half-Heusler LuPtSb (F-43m): theory against experiment

Lattice constant a. Calculations give 6.492 Å with r2SCAN, 6.544 Å with PBE and 6.454 Å with PBEsol. In the lab it is 6.457 Å (half-Heusler C1b).